Calculated properties

monoclinic MoVTe₄ (Cm), isolated sheet, number of layers: 3 by r2SCAN+D3(BJ) → density of states within about 0.2 eV of the Fermi level 0.456 states/eV per atom
Al4Te3S3 (Cm) by HSE06 → energy of formation -0.88 eV/atom
tetragonal Ru₃ZnSi₂ (P4/mmm) by HSE06 → calculated band gap 0.00 eV
rhombohedral BaMg₂As₂O₈ (R-3), neutral oxygen monovacancy (V_O) (4-fold site), 52 atoms/cell by r2SCAN+D3(BJ)-ATM → calculated widest gap near the Fermi level 3.819 eV, calculated gap between filled and empty levels 3.819 eV
tetragonal VSn (I4/mmm), (0 0 1) facet, thickness t = 14.8 Å by r²SCAN → mean distance to the nearest neighbour 2.690 Å, distance between the film's outermost nuclei 12.05 Å, shortest distance between two atoms 2.543 Å
orthorhombic MgZnS₂ (Pmc2₁), (0 1 0) facet, thickness t = 20.3 Å by mBEEF → electron affinity 3.10 eV
rhombohedral Ga₇Te₁₀ (R32), lead substituting for tellurium (Pb_Te) (site 1 of 5), on 1 of 20 sublattice sites by r²SCAN (remark: doubtful: it includes the strain energy of another functional's geometry) → substitution energy 1.85 eV
BaTa2O6 (C2/m), (110) surface, 14.3 Å film by HISS+SOC → calculated smallest direct gap 6.523 eV; vs experiment: bulk BaTa2O6 (tetragonal, P4/mbm): band gap = 3.8 eV
orthorhombic Cu₂GeSe₃ (Cmc2₁), (1 0 0) facet, thickness t = 17.5 Å by HSEsol → electron affinity 4.24 eV
trirutile NiTa₂O₆ by r2SCAN+rVV10 → largest spin moment on one atom 1.686 μB; vs experiment: ordered moment = 1.6 μB (for Ni, 1.5 K, neutron powder diffraction)
monoclinic Mg₂Sc₃GaO₈ (Cm), neutral magnesium monovacancy (V_Mg) (site 2 of 2), 28 atoms/cell by PBEsol → net spin moment of the cell 2 μB, largest spin moment on one atom 0.454 μB
orthorhombic In₃AsSSe₂ (Pmn2₁), (1 0 0) facet, thickness t = 6.2 Å by r²SCAN → surface energy 0.47 J/m2